Simulation summary

| Formula | Space group | Case | Theory | Remark | Result | measured |
|---|---|---|---|---|---|---|
| Mn3Sn | P63/mmc | (0001) surface, 6.5 Å film | PBE | - | surface energy γ 1.62 J/m2 | - |
| Ni2GeSi | Pmn21 | (010) surface, 5.3 Å film | PBE | - | mean nearest-neighbour (NN) spacing 2.346 Å; slab thickness between the outermost nuclei 4.567 Å; minimum interatomic distance 2.287 Å | - |
| CdH2SnSr | P3m1, no. 156 | - | PET-OMat-S (machine-learned potential) | - | lowest optical phonon frequency at Γ (imaginary shown as negative) 38.25 cm⁻¹ | - |
| GePb3Si8 | Cm, no. 8 | - | PBEsol | - | volume per atom 24.4 Å^3/atom | - |
| ordered Mg0.5Cd0.5Te(11-20) slab | R3m, no. 160 | 6.9 Å film | PBEsol | - | CBM depth below vacuum 3.58 eV | - |
| Al4MgO8Zn | F-43m, no. 216 | point defect Va_O (q = 0) (next to 3 Al and 1 Mg), 28-atom cell | PBE | - | average outward relaxation of the first-neighbor shell around the defect -0.047 Å; largest host-atom relaxation distance 0.181 Å | - |
| ordered W0.5Mo0.5S2 | Pmmn, no. 59 | two-dimensional crystal, 2 layers | CHGNet 0.3.0+D3(BJ) (machine-learned potential) | - | cleavage energy E_cl 0.50 J/m2 | - |
| ordered GaSe0.5S0.5 | C2/m, no. 12 | two-dimensional crystal, 1 layer | LDA | - | E_vac − E_VBM 6.15 eV | - |
| alpha-PbO2-type germanium dioxide | - | - | PBEsol | - | volume per atom 9.2 Å^3/atom | GeO2 (P42/mnm): volume 9.22 Å³/atom (diffraction) |
| Mo3S5Se3Ta | Pm, no. 6 | - | PBE+D3(BJ) | - | average DOS within approximately ±0.4 eV of the Fermi level 0.233 states/eV per atom | - |
| Sr2Sc2CAs2 | P-6m2 | neutral C vacancy, 28-atom cell | r²SCAN | - | average outward relaxation of the first-neighbor shell around the defect 0.289 Å; largest host-atom relaxation distance 0.289 Å | - |
| Si5GeN8 | Pm | C substituting for N (site 1 of 8), 1 in 16 | PBE0@PBE | doubtful | theoretical largest energy gap near the Fermi level 2.405 eV | - |
| GaLi2Rh(110) slab | F-43m, no. 216 | 4.2 Å film | PBE | - | work function φ 3.39 eV | - |
| Al4GaInN6 | Cm, no. 8 | - | LDA | doubtful: it includes the strain energy of another functional's geometry | enthalpy of formation -1.29 eV atom⁻¹ | - |
| Li2Si(11-20) slab | R-3m, no. 166 | 8.6 Å film | LDA | - | work function φ 3.42 eV | - |
| SbP | Aem2 | sheet, 2 layers | PBE+D3(BJ) | - | cleavage energy E_cl 0.76 J/m2 | - |
| Ag3Fe | Pm-3m, no. 221 | - | EAM (force field) | not the ground state | volume per atom 16.0 Å^3/atom | - |
| B2 cesium hydride(110) slab | - | 16.3 Å film | PBE+D3(BJ) | - | E_vac − E_VBM 2.79 eV | - |
| gallane (GaH3) | Fd-3m, no. 227 | - | PET-OMAD-S (machine-learned potential) | - | enthalpy of formation 0.20 eV atom⁻¹ | - |
| demicheleite-(I) (bismuth sulfoiodide) | - | (010) surface plane, 6.3 Å film | PBEsol | - | surface energy γ 0.43 J/m2 | - |
| hexagonal cadmium telluride(10-10) slab | P6_3mc, no. 186 | 11.8 Å film | LDA | - | theoretical direct band gap 1.190 eV | CdTe (P63mc): band gap 1.47 eV (film, UV-Vis absorption) |
| Cu2InLa2 | P4/mbm, no. 127 | - | PBE | - | volume per atom 24.6 Å^3/atom | volume 24.39 Å³/atom (diffraction) |
| hafnium silicate (HfSiO4) | Cmmm, no. 65 | (010) surface plane, 13.0 Å film | PBEsol | - | CBM depth below vacuum 5.62 eV | - |
| lanthanum scandate (LaScO3) | C2/m, no. 12 | - | MACE-MPA-0+D3(BJ) (machine-learned potential) | - | highest phonon frequency at q = 0 for the cell used in the calculation 601.0 cm⁻¹ | - |